Computed values

formula, space group, measured, method, result
BiMoO4, Pnna, -, HSE06 hybrid DFT, calculated minimum vertical gap between the valence and conduction bands 0.58 eV
infinite-layer CuO2Sr, P4/mmm, "CuO2Sr (Cmcm): band gap 1.42 eV (single crystal, 300 K, polarized absorption); CuO2Sr (phase not stated): optical gap 1.8 eV", r²SCAN+U, calculated minimum vertical gap between the valence and conduction bands 1.34 eV; calculated energy gap including spin-orbit interaction 0.66 eV